{"formula": "antiperovskite Ca₃SnO", "case": "pressurized to 0.5 GPa", "xc": "LDA", "atomic volume [Å³/atom]": 21, "experiment": "Ca3SnO (Pm-3m) at ambient pressure: volume = 22.59 Å³/atom (diffraction)"}
{"formula": "L12 Pd₃Sn", "sg": "Pm3̄m", "case": "(111) in-plane biaxial strain of +3%", "xc": "PBEsol", "atomic volume [Å³/atom]": 16, "experiment": "unstrained Pd3Sn (Pm-3m): volume = 15.71 Å³/atom (diffraction)"}
{"formula": "NpNi2Si2", "sg": "I4/mmm", "xc": "HSE06", "atomic volume [Å³/atom]": 15}
{"formula": "double perovskite Ba₂ZnWO₆", "xc": "PBEsol", "atomic volume [Å³/atom]": 13, "experiment": "volume = 13.37 Å³/atom (diffraction)"}